Computed values

* Sc4CoAu2Ga in R-3m: SG4 V/N 17.8 Å³ per atom
* Hg2Mg3Te5 in R3m: vdW-DF3-opt1 calculated lowest direct bandgap 0.365 eV
* Sr3Zn4Si2 in C2/m, at 6 GPa: OFR2 calculated energy band gap 0.00 eV
* C10H4F2O2S in Pnma: r2SCAN+D3(BJ) average electron effective mass 2.64 m_0
* CsICl6 in R-3, -4.5% biaxial strain in the (0001) plane: mBJ calculated energy band gap 2.98 eV
* CdNb<sub>2</sub>O<sub>6</sub> in C2/m, No. 12, biaxial ε<sub>∥</sub> = -2.4%, (001) plane: DFT (LDA) strain energy 11.22 meV atom⁻¹, mean in-plane normal stress in the tension-positive convention -5.863 GPa
* AlLu<sub>2</sub>O<sub>6</sub>Sc in C2/m, No. 12, +3% strain applied along the [010] axis: DFT-r2SCAN maximum first-shell Lu–neighbour separation r<sub>max</sub> 2.271 Å, average transverse strain -0.661 %
* CsKSeF6 in P312: DFT-PBEsol threshold energy for strong absorption (10 per micrometer) 4.577 eV, reflectance at 589 nm 5.780 %, refractive index at 589 nm 1.633, imaginary part of the refractive index at 589 nm 0.000, refractive index at 193 nm 1.861, imaginary part of the refractive index at 193 nm 0.041
* rocksalt PuSb, biaxial ε<sub>∥</sub> = +0.75%, (001) plane: DFT (LDA) net spin moment 2.50 μB/atom; vs lab value: unstrained PuSb (Fm-3m): saturation moment per atom 0.335 μB (magnetization along the easy [100] axis)
* Hg<sub>5</sub>Se<sub>3</sub>Te<sub>2</sub> in Imm2, No. 44: SevenNet-l3i5 (machine-learned potential) Hill shear modulus 11.58 GPa, Hill-averaged Young's modulus 31.50 GPa, Poisson's ratio (Hill) 0.361, longitudinal acoustic velocity (polycrystalline average) 2.666 km s⁻¹, transverse elastic wave velocity in the polycrystal 1.244 km s⁻¹, elastic-constant Debye temperature T<sub>D</sub> 129.8 K
* C<sub>2</sub>H<sub>8</sub>ClNOGe in P-1, No. 2, at a pressure of 4.5 GPa: rev-vdW-DF2 directionally averaged hole effective mass (harmonic mean) 2.149 m_0
* Mn3Pd4In in I4/mmm, at 4 GPa: BEEF-vdW (remark: not the ground state; doubtful: it relaxed to a cell whose proportions differ from the given one's by over 8%) net spin moment 1.65 μB/atom